First-principles data

## CuO, (101) film, about 8 Å thick, with S for the outermost O
DFT (PBEsol) results
magnetization M: 0.04 μB/atom

## β-Co
DFT (PBEsol) results
magnetization M: 1.58 μB/atom
experiment: saturation moment per atom = 1.7 μB (fcc, bulk phase value)

## tetragonal VTiO4 in P-421m, (100) surface plane, 6.9 Å thick layer
DFT (PBE) results
magnetization M: 0.17 μB/atom

## hexagonal Co7Fe in P-6m2
DFT (PBEsol) results
magnetization M: 1.68 μB/atom

## orthorhombic LaTbTe6 in Amm2, two-dimensional crystal, 1 monolayer
PBE+D3(BJ) results
remark: not the ground state
magnetization M: 0.75 μB/atom

## hcp Tb in P63/mmc, (0001) surface, 5.6 Å film
DFT (r2SCAN) results
magnetization M: 6.96 μB/atom

## NbFeCoSi in F-43m
DFT (PBE) results
magnetization M: 0.49 μB/atom

## B2 FeCo in Pm-3m
DFT (PBE) results
magnetization M: 2.24 μB/atom
experiment: saturation moment per atom = 2.42 μB (ordered alloy)

## Ni, (111)-cut slab, roughly 10 Å in thickness, outermost Ni sites occupied by Au
DFT (PBE) results
magnetization M: 0.38 μB/atom

## orthorhombic FeB in Pnma, (001) surface plane, 9.9 Å thick layer
DFT (PBEsol) results
magnetization M: 0.76 μB/atom

## TaTiO4 in Cmmm, (010) surface, 13.6 Å film
DFT (LDA) results
magnetization M: 0.09 μB/atom

## 2H-MnBaO3 in P63/mmc
PBE+U results
remark: not the ground state
magnetization M: 0.60 μB/atom

## tetragonal FeF2 in P42/mnm
DFT (PBEsol) results
remark: not the ground state
magnetization M: 1.33 μB/atom
experiment: FeF2 (amorphous): saturation moment per atom = 1.3 μB (film, approximate; saturated at high field, below 21 K, magnetization)

## rock salt EuO
PBE+D4+U results
magnetization M: 3.50 μB/atom
experiment: saturation moment per atom = 3.5 μB (rock salt, low-temperature limit)

## Co2TiSnO6 in R3
hybrid DFT (HSE06) results
magnetization M: 0.60 μB/atom

## CsCl-type CoHf, (110) surface plane, 11.0 Å thick layer
rev-vdW-DF2 results
remark: not the ground state
magnetization M: 0.00 μB/atom

## monoclinic Ni2Fe3 in C2/m
DFT (PBEsol) results
magnetization M: 1.75 μB/atom
experiment: Fe0.6Ni0.4 (alloy, Fm-3m): saturation moment per atom = 1.8 μB (experimental value quoted from Swartzendruber et al.)

## Ni2SbPS6 in P31m, sheet, 2 layers
rev-vdW-DF2 results
magnetization M: 0.20 μB/atom

## FeV, (110)-cut slab, roughly 10 Å in thickness, outermost V sites occupied by Al
DFT (PBEsol) results
magnetization M: 0.18 μB/atom

## tetragonal CoFe4 in I4/mmm, (001) surface plane, 14.1 Å thick layer
DFT (LDA) results
magnetization M: 2.31 μB/atom

## tetragonal AuIrMn2 in P4/mmm
DFT (PBE) results
remark: not the ground state
magnetization M: 1.80 μB/atom

## L11 CuNi
DFT (PBEsol) results
magnetization M: 0.04 μB/atom

## orthorhombic CuPt2Co in Pmmm, (110) surface plane, 4.3 Å thick layer
DFT (PBEsol) results
magnetization M: 0.71 μB/atom

## monoclinic ScLuGd2O6 in P21/c
DFT (r2SCAN) results
magnetization M: 1.40 μB/atom